Calculated properties

In the lab, bulk SiO2 (quartz, P3121) shows a band gap of 9.0 eV (approximate). Calculations on a (0001) slab of quartz (silicon dioxide) (P3221, No. 154) (7.4 Å film) with PBE+D3(BJ) yield a computed band gap of 3.7 eV.
Calculations on Ge_Pb^{0} (next to 1 Ge and 3 Si) in Pb3Ge2Si (P3m1, No. 156) (24-atom cell, from the pure elements) with DFT-PBE yield an E_f of -0.2 eV.
With DFT-PBE, we obtain for the (100) surface of SrCu2Ge2 (I4/mmm) (4.2 Å film) (remark: doubtful: it includes the strain energy of another functional's geometry) a surface energy per unit area of 0.9 J/m2.
With DFT (LDA), we obtain for a (0001) film of RuIr (about 9 Å thick ({0001} on the underlying hexagonal axes), with Rh for the outermost Ir) a computed band gap of 0.0 eV.
With DFT-PBE, we obtain for a sheet of Pd2TeSeS2 (remark: doubtful) an IP of 5.2 eV.
Experiment gives WS2 (R3m) an ionisation energy of 5.74 eV (film, 1 layer). With PBE+D3(BJ), we obtain for an ultrathin sheet of WS2 (tungsten disulphide) (P63/mmc, No. 194) (3 layers) an IP of 5.1 eV.
With DFT-PBE, we obtain for Co_In^{0} in shandite-type Co3InSnS2 (28-atom cell) a total spin magnetic moment of the cell of 3.988 Bohr magnetons and a highest spin moment of any atom of 2.278 Bohr magnetons.
With r2SCAN+rVV10, we obtain for a (10-10) slab of SiC (silicon carbide) (P63/mmc, No. 194) (12.4 Å film) a DOS within ~0.2 eV of E_F of 0.323 states/eV per atom.
Calculations on MoW2Sn6 (C222, No. 21) with DFT-PBEsol (remark: doubtful: it includes the strain energy of another functional's geometry) yield a ΔE_mix vs. P6222 MoSn2 and P6222 WSn2 of -2.818 meV atom⁻¹.
Calculations on S_Se^{0} (site 4 of 4) in Pt3TeSSe4 (Cm, No. 8) (27-atom cell) with DFT-PBEsol yield a mean radial shift ⟨Δr⟩ of the defect's first neighbours (negative if inward) of -0.024 Å and a largest atomic shift in the host crystal of 0.036 Å.
Calculations on Si3C2Ge (Imm2) with DFT-PBE yield a DOS within ~0.4 eV of E_F of 0.132 states/eV per atom.
With DFT-PBE, we obtain for a neutral N vacancy (next to 3 Ta and 3 W) in TaW2N3 (P-6m2) (24-atom cell) a mean radial shift ⟨Δr⟩ of the defect's first neighbours (negative if inward) of -0.018 Å and a largest atomic shift in the host crystal of 0.071 Å.
Calculations on the TiNb(110) surface (I41/amd, No. 141) (4.6 Å film) with DFT-PBEsol yield a surface energy per unit area of 2.0 J/m2.
Calculations on HfGeSi4N8 (I-4, No. 82) with DFT-r2SCAN (remark: doubtful: it includes the strain energy of another functional's geometry) yield a ΔE_mix vs. I-42d GeSi2N4 and I-42d HfSi2N4 of 67.66 meV atom⁻¹.
Calculations on GaAl2N3 (Cmc21, No. 36) with rSCAN (remark: doubtful: it includes the strain energy of another functional's geometry) yield a formation energy from the elements of -1.4 eV per atom.
With HSE06@PBE, we obtain for an ultrathin sheet of SnPtS2Se2 (P2/m, No. 10) (3 layers) a computed band gap of 1.6 eV.
Calculations on the (010) surface of SnGe2SeTe2 (Cm) (8.5 Å film) with PW91 yield an E_vac − E_CBM of 3.9 eV.
Calculations on the ordered In0.75Ga0.25N(11-20) surface (R3m, No. 160) (5.2 Å film) with DFT-PBEsol yield a surface energy per unit area of 1.5 J/m2.
Calculations on the Ge2SiC(100) surface (Pmn21, No. 31) (4.6 Å film) with DFT-PBEsol yield a surface energy per unit area of 1.4 J/m2.
With DFT-PBE, we obtain for ordered Ba0.25Sr0.75S (Pm-3m, No. 221) a computed band gap of 2.3 eV.
Calculations on a (010)-oriented film of CsRbAu2Se2 (about 11 Å thick (on the ordered crystal's own axes), with Na for the outermost Rb) with DFT-PBE yield a mean nearest-neighbour distance of 2.758 Å, a distance between the outermost atomic planes of 7.350 Å and a shortest interatomic distance between a substituted site and the remainder of the film of 2.834 Å.
Calculations on the CuAu-type LiBi(110) surface (11.8 Å film) with rSCAN yield a WF of 4.0 eV.
With DFT (LDA), we obtain for Sn2SiGe3 (P3m1, No. 156) a DOS within ~0.2 eV of E_F of 0.036 states/eV per atom.
With DFT-PBE, we obtain for B_i^{0} in W2MoN3 (R32, No. 155) (24-atom cell, from the pure elements) (remark: doubtful: it includes the strain energy of another functional's geometry) an E_f of 3.8 eV.
With DFT-PBEsol, we obtain for S_Bi in Ca3TiCBi2 (P-6m2, No. 187) (1 in 8) a DOS within ~0.4 eV of E_F of 0.680 states/eV per atom.
Calculations on the t-hafnia(100) surface (7.1 Å film) with DFT (LDA) yield an IP of 6.1 eV.
With PBE+D3(BJ), we obtain for ZrSn3Se2S6 (C2/m, No. 12) a formation energy from the elements of -0.7 eV per atom.
Experiment gives bulk GaN (wurtzite, P63mc) a band gap of 3.42 eV (300 K). With HSE06@PBE, we obtain for the alpha-gallium(III) nitride(10-10) surface (5.5 Å film) a computed band gap of 3.1 eV.
With DFT (LDA), we obtain for Li8SiGeO8 (Amm2, No. 38) an electron effective mass of 0.69 mₑ.
Calculations on the MgNiTe4(001) surface (P21/c, No. 14) (10.0 Å film) with PET-OMat-S (machine-learned potential) yield a surface energy per unit area of 0.2 J/m2.
With DFT-r2SCAN, we obtain for Cr_Mo in ordered W0.75Mo0.25 (Cmmm, No. 65) (25% Cr) a DOS within ~0.4 eV of E_F of 0.463 states/eV per atom.
Calculations on the rock-salt zirconium mononitride(001) surface (Fm-3m, No. 225) (13.8 Å film) with DFT-PBE yield a mean nearest-neighbour distance of 2.244 Å, a film thickness t from the outermost nuclear positions of 11.61 Å and a closest atom–atom distance of 2.145 Å.